Simulation summary

Crystal, Space group, System, lab value, Theory, Remark, Result
Cd1 Cl4 Mg1, -, "V_{Mg}× center in a sheet, 24-atom supercell", -, DFT (PBEsol), -, thickness t measured between outermost atomic centres 3.003 Å; mean outward relaxation of the nearest neighbours around the defect 0.152 Å; maximum host-atom displacement 0.207 Å
Hf1 Si2 Ti1(1 1 0) surface, P2_1/m, 15.1 Å slab, -, r2SCAN meta-GGA, doubtful: it includes the strain energy of another functional's geometry, surface energy γ 2.2 J m⁻²
C3 Si8 Sn1, Cm, -, -, DFT (PBE), -, electronic DOS in a window of about ±0.4 eV centered on the Fermi energy 0.151 states/eV per atom; highest Γ-point phonon frequency of the simulation cell 996.2 cm^-1
In1 Se4 Ta4 Te4(0 0 1) surface, F-43m, 5.6 Å slab, -, r2SCAN meta-GGA, -, WF 4.7 eV
Ge1 Mg2 O6 Si1, R3, "Au_{Mg} center (site 2 of 2), 1-in-8 replacement", -, DFT (PBE), doubtful: it includes the strain energy of another functional's geometry, energy of substitution 8.1 eV
ZrPdSn, F-43m, "In substituting for Sn, 1 in 8", -, DFT (PBE), -, energy of substitution 1.0 eV
WSSe, P-3m1, "sheet, 2 layers", "WSSe (P3m1): optical gap 1.89 eV (film, 1 layer, 4 K, reflectance contrast and photoluminescence)", r2SCAN+D3(BJ), -, theoretical bandgap 1.3 eV
Ge1 O4 Si1(1 1 0) surface, C222_1, 15.0 Å slab, -, DFT (PBE), doubtful: it includes the strain energy of another functional's geometry, surface energy γ 1.0 J m⁻²
Al1 As3 Ga3 P1(0 1 0) surface, Cm, 9.9 Å slab, -, DFT (PBEsol), -, ionization energy 5.1 eV
Cd1 Te4 Zn3, P-43m, -, -, DFT-LDA, doubtful: it includes the strain energy of another functional's geometry, formation energy per atom -0.3 eV per atom
B2 CoAl(1 1 0) surface, -, 11.9 Å slab, -, r2SCAN meta-GGA, -, electronic DOS in a window of about ±0.2 eV centered on the Fermi energy 0.426 states/eV per atom
MgCu2-type SrAl2, Fd-3m, "Al_{i}× center, 24-site supercell, μ_Al at the Al-rich limit", -, PET-OMat-S (machine-learned potential), -, energy of formation 1.6 eV
C5 Ta4 Zr1, C2/m, "V_{Ta}× center (site 1 of 2), 30-atom supercell", -, DFT (PBE), -, electronic DOS in a window of about ±0.4 eV centered on the Fermi energy 0.251 states/eV per atom
C1 Si1 Sn1 Ta1, Pmm2, "Al_{Ta} center, 25% Al-doped", -, vdW-DF-C09, -, electronic DOS in a window of about ±0.4 eV centered on the Fermi energy 0.407 states/eV per atom
N5 Nb1 Ti4, R-3m, "V_{N}× center (site 1 of 3), 40-atom supercell", -, DFT (PBEsol), -, electronic DOS in a window of about ±0.4 eV centered on the Fermi energy 0.417 states/eV per atom
CdZnS2, P3m1, "Sb substituting for Zn (site 1 of 2), 1 in 8", -, DFT (PBE), doubtful: it includes the strain energy of another functional's geometry, energy of substitution 3.1 eV